{"formula": "TiMoN2", "sg": "Pmm2", "xc": "DFT (LDA)", "remark": "doubtful: it includes the strain energy of another functional's geometry", "E_f [eV atom⁻¹]": -1.7}
{"formula": "ordered Ti5Ge2.5Si0.5", "sg": "Amm2", "case": "+1% biaxial strain in the (100) plane", "xc": "DFT-PBEsol", "theoretical band gap [eV]": 0.0}
{"formula": "LiRhIn2", "sg": "Fm-3m", "xc": "DFT-r2SCAN", "C44 [GPa]": 70.94, "ν_H": 0.321, "longitudinal wave speed c_L in a polycrystal [km s⁻¹]": 4.354, "polycrystalline transverse sound velocity [km s⁻¹]": 2.236, "Debye temperature Θ_D from the average sound velocity [K]": 290.7}
{"formula": "CaFeCoBi2", "sg": "I-4m2", "xc": "PET-OMat-S (machine-learned potential)", "cell volume per atom [Å3/atom]": 23}
{"formula": "BaSnS3", "sg": "R3m", "case": "on the lattice of SrSnS3", "xc": "DFT-PBE", "average nearest-neighbor distance ⟨d_NN⟩ [Å]": 2.798, "mean distance between the barium site and the 6 closest atoms [Å]": 3.077}
{"formula": "hexagonal close-packed Mg", "case": "+1% biaxial strain in the (0001) plane", "measured": "unstrained Mg (hcp, P63/mmc): highest zone-centre phonon 7.23 THz, or 241 cm⁻¹ (290 K, Γ3+ mode, from force-constant fit to measured phonon data)", "xc": "EAM (force field)", "remark": "without LO-TO splitting", "highest Γ-point phonon frequency [cm-1]": 322}
{"formula": "InAuO", "sg": "P4_222", "xc": "MACE-MPA-0 (machine-learned potential)", "E_f [eV atom⁻¹]": -0.3}
{"formula": "NbSe2", "case": "sheet, +2.4% biaxial strain in its plane", "xc": "DFT-PBE", "mean density of states in a window of roughly ±0.2 eV centred on E_F [states/eV per atom]": 0.966, "strain energy [meV/atom]": 13.27, "mean normal membrane stress (tension positive) [N/m]": 2.569}
{"formula": "VWSe2Te2", "sg": "P3m1", "xc": "DFT-r2SCAN", "mean density of states in a window of roughly ±0.4 eV centred on E_F [states/eV per atom]": 0.206, "DOS spin polarization near E_F [%]": -25.06, "highest spin moment of any atom [μB]": 1.022}
{"formula": "fcc Ir", "sg": "Fm-3m", "measured": "volume 14.15 Å³/atom (diffraction)", "xc": "PW91", "cell volume per atom [Å3/atom]": 15}
{"formula": "ordered ScTa0.5Nb0.5O4", "sg": "P2", "case": "+2.25% shear strain between [010] and [100]", "xc": "DFT-HSE06", "theoretical band gap [eV]": 5.3}
{"formula": "PbZrO3", "sg": "Cmcm", "case": "+2.4% uniaxial strain along [100], other dimensions held", "xc": "DFT-PBEsol", "strain energy [meV/atom]": 6.304, "σ_uniaxial (tensile > 0) [GPa]": 6.128}
{"formula": "ordered Cd0.5Hg0.5Te", "sg": "P3m1", "xc": "DFT-PBEsol", "cell volume per atom [Å3/atom]": 34}
{"formula": "ZrMoCu6", "sg": "Pmm2", "xc": "PW91", "remark": "doubtful: it includes the strain energy of another functional's geometry", "E_f [eV atom⁻¹]": 0.1}
{"formula": "MnTe", "sg": "P6_3/mmc", "case": "+2% biaxial strain in the (0001) plane", "xc": "DFT-r2SCAN", "magnetic moment per atom [μ_B/atom]": 0.0}
{"formula": "ε-GaTe", "sg": "P-6m2", "measured": "GaTe (monoclinic, C2/m): density 5.44 g/cm³", "xc": "PBE+D3(BJ)", "ρ_calc [g/cm^3]": 5.493, "average nearest-neighbor distance ⟨d_NN⟩ [Å]": 2.560, "lattice constant a [Å]": 4.083, "unit-cell parameter c [Å]": 16.52, "mean distance between the tellurium site and the 3 closest atoms [Å]": 2.681}
{"formula": "ordered Hf0.5Zr0.5O2", "sg": "R-3m", "xc": "DFT-PBE", "cell volume per atom [Å3/atom]": 11}
{"formula": "TiRu3O8", "sg": "P2/m", "case": "-1% biaxial strain in the (001) plane", "xc": "DFT-PBEsol", "theoretical band gap [eV]": 0.0}
{"formula": "Eu2Co3Ni9As7", "sg": "P-6", "xc": "PBE+U", "E_f [eV atom⁻¹]": -0.4}
{"formula": "β-TaNO", "sg": "P2_1/c", "case": "-3.6% uniaxial strain along [001]", "xc": "GLLB-SC", "remark": "doubtful", "orientationally averaged effective hole mass (harmonic average) [m_0]": 1.228}
{"formula": "Ru2CoIrSi8", "sg": "R3m", "case": "at 6 GPa", "xc": "DFT-PBEsol", "mean density of states in a window of roughly ±0.4 eV centred on E_F [states/eV per atom]": 0.391}
{"formula": "ordered PbS0.5Se0.5", "sg": "P2/m", "case": "-1% biaxial strain in the (010) plane", "xc": "DFT-PBEsol", "maximum first-shell bond length around selenium [Å]": 3.048, "out-of-plane strain normal to (010) [%]": 0.778}
{"formula": "K2ReF4Cl2", "sg": "P4/mmm", "xc": "vdW-DF-cx", "magnetic moment per atom [μ_B/atom]": 0.4}
{"formula": "W2MoS9", "sg": "Cmmm", "case": "at 1.5 GPa", "xc": "PET-OMAD-S (machine-learned potential)", "cell volume per atom [Å3/atom]": 26}